Computed values

Within r2SCAN, AuNiRuV (Pmmm) (remark: doubtful) is found to have a density of states within about 0.2 eV of the Fermi energy of 0.820 states/eV per atom, a ⟨vF⟩ of 2.727 10⁵ m/s, an electron spin polarization in an energy window around EF of 79.30 % and a largest local spin magnetic moment μ_spin of 1.349 Bohr magnetons. Experiment gives unstrained Pd (Fm-3m) a plasma energy of 5.46 eV (Drude fit by eye to infrared optical constants), a plasma energy of 6.5 eV (crystalline, Drude fit) and a plasma energy of 5.67 eV (from infrared Drude fit, optical). Within TPSS, palladium (Fm-3m) (+1.5% (111) biaxial strain) is found to have a density of states within about 0.2 eV of the Fermi energy of 2.209 states/eV per atom, a ⟨vF⟩ of 2.893 10⁵ m/s, a Drude ħω_p (rms average over x, y and z) of 7.202 eV, a Drude plasma frequency for light polarized in the basal plane of 7.017 eV, an intraband plasma frequency ωp (E ∥ c) of 7.559 eV and a ρ0λ averaged over transport directions of 4.288 10⁻¹⁶ Ω m². Within HSE06, ScBiS2 (C2/c) (-1.6% uniaxial strain along [010]) is found to have a density of states within about 0.2 eV of the Fermi energy of 0.123 states/eV per atom and a uniaxial stress σ (positive in tension) of -1.426 GPa. Hf2OSe (R3m) was studied in TM, where its density of states within about 0.2 eV of the Fermi energy equals 0.413 states/eV per atom and its ⟨vF⟩ equals 4.744 10⁵ m/s.